DFT results

Fe3Ge (space group Pm-3m) by PET-OMat-S (machine-learned potential) (remark: without LO-TO splitting) → highest-frequency Γ mode without LO–TO splitting 283 1/cm
SnHf3O8 (space group P3m1), (0001) plane strained biaxially by +0.5% by LDA → directional harmonic mean hole mass ⟨1/mh*⟩⁻¹ 1.681 m_0, strain energy 0.332 meV atom⁻¹, average in-plane normal stress (+ tensile, − compressive) 0.433 GPa
NiSi3P4 (space group I-42m), +3% uniaxial deformation along [110] by LDA → strain energy 7.492 meV atom⁻¹, uniaxial stress σ (positive in tension) 4.652 GPa
ordered Mg0.5Zn0.5O (space group R-3m), (0001) plane strained biaxially by -0.5% by LDA → out-of-plane strain normal to (0001) 0.321 %
Ge2ScSbTe5 (space group Cm) by rev-vdW-DF2 (remark: doubtful: the gap is so narrow that the bands may be inverted) → directional harmonic mean hole mass ⟨1/mh*⟩⁻¹ 0.187 m_0
In2YAlN4 (space group Cm) by LAK → directional harmonic mean hole mass ⟨1/mh*⟩⁻¹ 1.456 m_0
ordered Y5Ge1.5Si1.5 (space group P-62m), -2.25% uniaxial deformation along [0001] by PET-OMAD-S (machine-learned potential) → strain energy 3.684 meV atom⁻¹, uniaxial stress σ (positive in tension) -2.189 GPa
CaMoTe2Cl (space group I-4m2) by PET-OMat-S (machine-learned potential) (remark: doubtful: it relaxed to a cell whose proportions differ from the given one's by over 8%) → wavenumber of the lowest-lying optical phonon at the Brillouin zone centre (negative if imaginary) 10.10 1/cm
YIn2N3 (space group P-3m1) by PBE (remark: doubtful) → low-frequency dielectric constant 45.1
PdNiGeSi (space group Pm) by PET-OMat-S (machine-learned potential) → Voigt–Reuss–Hill shear modulus 48.29 GPa, VRH Young's modulus 129.5 GPa
normal spinel Zn2SnO4 by PBE → incompressibility 150 GPa; vs expt.: bulk modulus 150 GPa (inverse cubic spinel, 300 K, high-pressure synchrotron powder XRD)
AlNi2Cu2 (space group R-3m) by PET-OMat-S (machine-learned potential) → wavenumber of the lowest-lying optical phonon at the Brillouin zone centre (negative if imaginary) 81.73 1/cm
Ba2HfO4 (space group I4/mmm) by WC → computed VBM–CBM gap 3.41 eV
SnSi5 (space group Imm2) by GFN1-xTB (tight binding) → volume 23.3 Å^3/atom
CaFeOS (space group Cmcm) by MACE-MPA-0 (machine-learned potential) → wavenumber of the lowest-lying optical phonon at the Brillouin zone centre (negative if imaginary) -101.7 1/cm
NbMoSe2Te2, two-dimensional structure, -1.5% equibiaxial in-plane strain by PBEsol (remark: doubtful) → workfunction 5.03 eV
ordered CdS0.25Se0.25Te0.5 (space group P4/mmm) by r2SCAN+rVV10 (remark: doubtful: it includes the strain energy of another functional's geometry) → ΔHf -0.47 eV atom⁻¹
LiSbOTe (space group R3m) by HSE06@PBE → computed minimum direct band gap 2.080 eV
PtFe (space group R-3m) by PBEsol → ΔHf -0.10 eV atom⁻¹; vs expt.: PtFe (P4/mmm): formation enthalpy -45.9 kJ/mol (give or take 0.02)
Nb2V2CN3 (space group Imm2), +3% uniaxial strain along [001] by r²SCAN → N(E) within ~0.2 eV of EF 0.498 states/eV per atom, strain energy 12.37 meV atom⁻¹, uniaxial stress σ (positive in tension) 13.39 GPa
Rb2Mg8YLuSb8 (space group C2/m), (001) plane strained biaxially by +1% by revPBE → directional harmonic mean hole mass ⟨1/mh*⟩⁻¹ 0.209 m_0
BaPbSn2O6 (space group Pm) by MACE-MPA-0 (machine-learned potential) → volume 14.5 Å^3/atom
K3GaSe3 (space group P21/c), -1.5% biaxial strain in the (010) plane by MACE-MPA-0+D3(BJ) (machine-learned potential) → volume 29.7 Å^3/atom
ordered Ge0.8Sn0.2 (space group I-4m2) by LDA → ΔHf 0.04 eV atom⁻¹